[DFT (PBE)] LaBi3 (space group Pm-3m): volume = 31.7 Å^3/atom
[HSE06@PBE] 4H-gallium(II) selenide: calculated band gap E_g = 1.52 eV; vs experiment: GaSe (P63mc): band gap 3.5 eV (film, 1 layer, 77 K, scanning tunnelling spectroscopy)